| Crystal | Space group | Theory | Net moment [μB/atom] | experimental value |
|---|---|---|---|---|
| tetragonal iron manganese germanide Fe2MnGe | P4/mmm, tetragonal | r²SCAN | 1.85 | Fe2MnGe (hexagonal DO19, P63/mmc): saturation moment per atom = 1.212 μB (5 K, vibrating sample magnetometry) |
| orthorhombic manganese indium chromium sulfide MnInCrS4 | Imma, orthorhombic | r²SCAN | 0.00 | - |
| Mn2FePt9 | P4/mmm | r²SCAN | 1.18 | - |
| cubic iron nickel germanide Fe12NiGe3 | Pm-3m, cubic | r²SCAN | 1.96 | - |
| tetragonal Np(IO3)4 | P42/n, tetragonal | r2SCAN+rVV10 | 0.18 | - |
| orthorhombic Ta3WSe2S6 | Imm2, orthorhombic | r2SCAN+rVV10 | 0.00 | - |
| Y5Mg4Ag | P4/mmm | r²SCAN | 0.02 | - |
| CeNbO4I | C2/m | r²SCAN | 0.06 | - |
| tetragonal chromium niobium vanadium oxide CrNbVO6 | P42nm, tetragonal | r2SCAN+U | 0.44 | - |
| V3WIr4 | Pmmm | r²SCAN | 0.00 | - |
| monoclinic rubidium strontium neptunium selenide Rb3Sr2NpSe6 | C2/m, monoclinic | r2SCAN+rVV10 | 0.00 | - |
| cubic strontium aluminum iridium oxide Sr2AlIrO6 | Fm-3m, cubic | r²SCAN | 0.00 | - |
| orthorhombic La-Al-Sn compound La3AlSn2 | Pnma, orthorhombic | r²SCAN | 0.00 | - |
| rhombohedral Mg-Rh-In compound MgRh3In3 | R-3m, rhombohedral | r²SCAN | 0.07 | - |
| cubic strontium magnesium ruthenium oxide Sr2MgRuO6 | Fm-3m, cubic | r²SCAN | 0.20 | - |
| tetragonal Y-V-Pd compound YV2Pd9 | P4/mmm, tetragonal | r²SCAN | 0.00 | - |